{"formula": "MoSi2C3", "sg": "Imm2", "case": "-0.75% uniaxial strain along [100]", "xc": "MACE-MPA-0 (machine-learned potential)", "average volume per atom [Å³/atom]": 11.4}
{"formula": "Ag4In", "sg": "P-6m2", "xc": "PBEsol", "calculated bandgap energy [eV]": 0.00}
{"formula": "Ti2TaPd3Ge3", "sg": "Amm2", "case": "+1.5% biaxial strain in the (100) plane", "xc": "PET-OMat-S (machine-learned potential)", "E_strained − E_unstrained [meV atom⁻¹]": 3.637, "average in-plane normal stress (+ tensile, − compressive) [GPa]": 2.048}
{"formula": "zincblende mercury telluride", "xc": "LDA", "arithmetic mean of the Voigt and Reuss shear moduli [GPa]": 15.40, "polycrystalline Young's modulus (Hill) [GPa]": 41.71, "C11 [GPa]": 59.15, "C12 [GPa]": 41.95, "C44 [GPa]": 22.74, "Poisson's ratio (Voigt–Reuss–Hill average)": 0.354, "experimental value": "shear modulus = 14.7 GPa, Young's modulus = 39.4 GPa (290 K, Hill average from single-crystal stiffnesses), C11 = 53.86 GPa (single crystal, 290 K, ultrasonic), C12 = 36.6 GPa (cubic), C44 = 20.4 GPa (single crystal, 290 K), Poisson's ratio = 0.344 (isotropic average of measured elastic constants)"}